Calculated properties

2H-MoSe2 [P63/mmc] by revTPSS => lattice constant a 3.276 Å, lattice constant c 13.463 Å [experiment: a = 3.287, c = 12.925 Å (drysdallite)]
KZn4(BO3)3 [P2/c] by r²SCAN => lattice constant a 6.900 Å, lattice constant b 4.995 Å, lattice constant c 12.519 Å
cubic Sc2O3 [Ia-3] by LAK => lattice constant a 9.903 Å [experiment: a = 9.845 Å (cubic)]
RbAuCl4 [#15] by BEEF-vdW => lattice constant a 12.744 Å, lattice constant b 6.065 Å, lattice constant c 10.458 Å, cell angle β 102.16 degrees [experiment: b = 5.902 Å (crystal structure determination, on the paper's own axes)]